Calculated properties

MS2 run on tetragonal WSi2 (space group No. 139), tungsten-site vanadium, 11.1% V finished: DOS within ~0.4 eV of E_F = 0.175 states/eV per atom
DFT (LDA) run on MoSTe (space group No. 156), neutral sulfur-site vacancy (site 3 of 4), 36-atom cell, from the pure elements (remark: doubtful: it includes the strain energy of another functional's geometry) finished: formation enthalpy = 3.28 eV
PBEsol+D3(BJ) run on BAs, sheet finished: E_vac − E_VBM = 4.96 eV
PBE+D3(BJ) run on ordered HfS1.6Se0.4 (space group No. 164), selenium-site iodine, 1 in 6 (remark: doubtful) finished: total spin magnetic moment of the cell = 0.445 μ_B, maximum atom-resolved spin moment = 0.064 μ_B
rev-vdW-DF2 run on NbSe2 (space group No. 194), sheet, 3 layers finished: electron work function = 5.78 eV; vs experimental value: NbSe2 (P63/mmc): work function 5.9 eV
PBEsol+D3 run on ordered InP0.5As0.5 (space group No. 160) (remark: doubtful: it includes the strain energy of another functional's geometry) finished: ΔE_f = -0.20 eV per atom
PET-OMat-S (machine-learned potential) run on (001)-oriented B20 CoGe surface (space group No. 198), 9.3 Å film finished: surface energy σ = 1.26 J m⁻²
r2SCAN+D4 run on beta-LiAl (space group Fd-3m), Ag substituting for Li, 1 in 16 finished: DOS within ~0.4 eV of E_F = 0.149 states/eV per atom